Simulation summary

CaMn$_{2}$NP [Cmcm] / mBEEF / magnetic moment 0.64 μB per atom
Ba$_{2}$IrNiO$_{6}$ [Fm-3m], +3% (001) biaxial strain / r2SCAN+rVV10 / magnetic moment 0.50 μB per atom
Heusler Co$_{2}$MnSn / r2SCAN+rVV10 / magnetic moment 1.30 μB per atom; vs measured: saturation moment per atom 1.27 μB (saturation magnetisation)
EuSb2O4I [P4/mmm] / HSE06 hybrid DFT / magnetic moment 0.75 μB per atom